Simulation summary

Task: estimate the PBEsol result for CdPb2Se3 (space group Immm).
Answer: volume per atom 26 Å^3/atom

Task: estimate the PBEsol result for Sc2SbTe (space group P63/mmc).
Answer: volume per atom 25 Å^3/atom

Task: estimate the r2SCAN result for GaMg3 (space group Cmcm).
Answer: volume per atom 20 Å^3/atom

Task: estimate the MACE-MPA-0+D3(BJ) (machine-learned potential) result for Ag3LiCl4 (space group I-42m).
Answer: volume per atom 25 Å^3/atom

Task: estimate the r2SCAN result for CoAl2Nb (space group Fmmm).
Answer: volume per atom 15 Å^3/atom

Task: estimate the PBEsol result for AlVF5 (space group Immm).
Answer: volume per atom 12 Å^3/atom

When CuAu3 (Pm-3m) is measured, the volume is 15.76 Å³/atom (diffraction).
Task: estimate the EAM (force field) result for CuAu3 (space group P63/mmc).
Answer: volume per atom 15 Å^3/atom

Q: What does PET-MAD-S 1.6 (machine-learned potential) give for Sr2TeBr2 (space group P-3m1)?
A: The volume per atom is 37 Å^3/atom.

Task: estimate the GFN1-xTB (tight binding) result for Ga2Al3NP4 (space group Imm2).
Answer: volume per atom 20 Å^3/atom

Q: What does PET-OMAD-S (machine-learned potential) give for TaNbW4Mo10 (space group P4/mmm)?
A: The volume per atom is 16 Å^3/atom.

In the lab, AsO2 (Pnma) shows a volume of 13.63 Å³/atom (diffraction).
Q: What does rev-vdW-DF2 give for AsO2 (space group Pnma)?
A: The volume per atom is 14 Å^3/atom.

Q: What does r2SCAN give for Ir5Ta (space group Cmmm)?
A: The volume per atom is 15 Å^3/atom.

Q: What does MACE-MPA-0 (machine-learned potential) give for Pt2PuSi2 (space group P4/nmm) (remark: not the ground state)?
A: The volume per atom is 18 Å^3/atom.

Q: What does r2SCAN+rVV10 give for PdCo4Sc5 (space group P4/mmm)?
A: The volume per atom is 15 Å^3/atom.

Q: What does r2SCAN give for SnRaNa2Se4 (space group I-42m)?
A: The volume per atom is 31 Å^3/atom.

Task: estimate the MACE-MPA-0 (machine-learned potential) result for BiSr8Sb2AsBr4 (space group Pm).
Answer: volume per atom 37 Å^3/atom

Q: What does HSE06 give for Sn5Co2La4 (space group C2/m)?
A: The volume per atom is 26 Å^3/atom.

Task: estimate the SevenNet-l3i5 (machine-learned potential) result for Co2Ge (space group Pnma).
Answer: volume per atom 12 Å^3/atom

Task: estimate the SevenNet-l3i5 (machine-learned potential) result for La6PAs5 (space group C2/m).
Answer: volume per atom 29 Å^3/atom

Task: estimate the PET-OMat-S (machine-learned potential) result for CoCeSb2 (space group P4/nmm).
Answer: volume per atom 23 Å^3/atom

In experiments on SnZnAs2 (I-42d), the volume is 25.04 Å³/atom (diffraction).
Q: What does PBEsol give for chalcopyrite SnZnAs2 (space group I-42d)?
A: The volume per atom is 25 Å^3/atom.

Q: What does PET-OMAD-S (machine-learned potential) give for Ti4N (space group Cmmm)?
A: The volume per atom is 14 Å^3/atom.

Task: estimate the PBEsol result for Ta3In2Se6 (space group R32).
Answer: volume per atom 23 Å^3/atom

Q: What does vdW-DF3-opt1 give for Sc2CF2 (space group P-3m1)?
A: The volume per atom is 12 Å^3/atom.

Task: estimate the PBEsol result for Al5PtTi (space group P4/mmm).
Answer: volume per atom 16 Å^3/atom

Q: What does r2SCAN give for Y3La2SbO8I2 (space group I4mm)?
A: The volume per atom is 19 Å^3/atom.

Q: What does EAM (force field) give for NiCo (space group P2/m)?
A: The volume per atom is 11 Å^3/atom.

Q: What does HSE06 give for PtSrTe (space group Cmcm)?
A: The volume per atom is 26 Å^3/atom.

Task: estimate the r2SCAN result for TaWCo3Ni3 (space group Amm2).
Answer: volume per atom 12 Å^3/atom

Task: estimate the PET-MAD-S 1.6 (machine-learned potential) result for Cu2CaGeSe4 (space group I-42m).
Answer: volume per atom 24 Å^3/atom

Q: What does PBEsol give for HfZr5MnZn5 (space group Imm2)?
A: The volume per atom is 17 Å^3/atom.

Task: estimate the EAM (force field) result for CoNiAl3 (space group P3m1).
Answer: volume per atom 16 Å^3/atom